Simulation summary

According to PET-OMat-S+D3(BJ) (machine-learned potential), rhombohedral Hg5S2Se2Te [R3m] (remark: without LO-TO splitting) has a highest zone-center phonon frequency of 259 cm⁻¹.

According to r²SCAN, Al4ZrC4 [P-3m1] (at 16 GPa) has a change in volume of -7.221 %.

At the GW (G₀W₀@PBE) level, cubic BaTiO3 [Pm-3m] (keeping the SrTiO3 lattice) shows a calculated smallest direct gap of 3.234 eV. In the lab, unstrained BaTiO3 (Pm-3m) shows a band gap of 3.41 eV (thermal gap from high-temperature equilibrium conductivity (above 600 C), conductivity minimum vs PO2).

At the PBEsol level, orthorhombic Li5PS4Cl2 [Amm2] shows a hole mass (harmonic mean over directions) of 1.360 m_e.

According to PBE+D3(BJ), B4 MgO (ε_[1-100] = -0.8%, uniaxial) has a calculated band gap of 3.2 eV. Measurements on unstrained MgO (rock-salt, Fm-3m) find a band gap of 7.8 eV (approximate).

At the PBEsol level, monoclinic Ti2NbCo4Al5 [Pm] ((100) in-plane biaxial strain of -1.5%) shows a lattice constant a of 5.438 Å, a lattice constant b of 3.621 Å, a lattice constant c of 8.414 Å, a density of 5.875 g/cm³, a mean distance to the nearest neighbour of 2.514 Å and a shortest distance from Nb to its first shell of neighbours of 2.578 Å.

At the PBEsol+SOC level, c-Si shows a volume of 20 Å³ per atom. When it is measured, the volume is 20.02 Å³/atom (298 K, diffraction).

At the r²SCAN level, TiTaRuCo5 [Pmm2] (+1% biaxial strain in the (100) plane) shows a longest distance from Ti to its first shell of neighbours of 2.601 Å and a strain normal to the (100) plane of -1.016 %.

At the MACE-MPA-0 (machine-learned potential) level, trigonal ScGaN2 [P3m1] shows a volume of 13 Å³ per atom.

At the HSE06@PBE level, monoclinic SnSiO4 [P21] (at 1.5 GPa) shows a calculated smallest direct gap of 4.209 eV.

At the r²SCAN+D3(BJ) level, B2 AgZn shows a calculated band gap of 0.0 eV. In experiments on AgZn (phase not stated), the band gap is 0 eV (metallic, no gap).

According to GW (G₀W₀@PBE), hexagonal MoSSe [P-6m2] ((0001) in-plane biaxial strain of -1%) has a calculated band gap of 1.2 eV. In the lab, MoSSe (P3m1) shows an optical gap of 1.68 eV (film, 1 layer, photoluminescence).

According to r²SCAN, LaScAl2O6 [I-42m] has a mean electron effective mass of 1.28 electron masses.

According to PBE, orthorhombic LiSnSb [Cmc21] (remark: doubtful: it includes the strain energy of another functional's geometry) has a formation energy of -0.2 eV per atom.

At the HSE06@PBE level, KNbO3 [Pm-3m] (-1.5% biaxial strain in the (110) plane) shows a calculated smallest direct gap of 3.945 eV.

According to PET-OMat-S (machine-learned potential), rhombohedral SnGe4S2Se3 [R3m] has a formation energy of -0.3 eV per atom.

At the PBEsol level, trigonal TiWAl10 [P312] (remark: doubtful) shows a density of states within about 0.4 eV of the Fermi level of 0.471 states/eV per atom.

According to Stillinger-Weber (force field), orthorhombic Cd2SSe [Pmn21] has a volume of 26 Å³ per atom.

At the PBE+D3(BJ) level, trigonal NbMoS3Se [P3m1] ((0001) in-plane biaxial strain of +2.4%) shows a lattice constant a of 3.329 Å, a lattice constant c of 12.07 Å, a density of 5.218 g/cm³, a mean distance to the nearest neighbour of 2.471 Å, a shortest distance from Nb to its first shell of neighbours of 2.454 Å and a longest distance from Nb to its first shell of neighbours of 2.593 Å.

According to r²SCAN, galena (PbS) [Fm-3m] (remark: without LO-TO splitting) has a highest zone-center phonon frequency of 42 cm⁻¹. As measured, it has a highest zone-centre phonon of 65 cm⁻¹ (at 300 K).

At the GLLB-SC level, Mo2S3Te [P3m1] (-1.5% biaxial strain in the (0001) plane) shows a mean electron effective mass of 0.63 electron masses.

According to HSE06+D3(BJ), Ge4SnSiN8 [R3m] (-1% biaxial strain in the (0001) plane) has a calculated band gap of 2.8 eV.

At the PBE level, Ti [Fm-3m] shows a density of states within about 0.2 eV of the Fermi level of 1.637 states/eV per atom and a mean Fermi velocity of 3.567 10⁵ m/s.

At the PBEsol level, rhombohedral InScGaAlO6 [R3] (ε_[0001] = +1.5%, uniaxial) shows an energy relative to the unstrained cell of 1.675 meV/atom and a uniaxial stress, positive in tension of 3.666 GPa.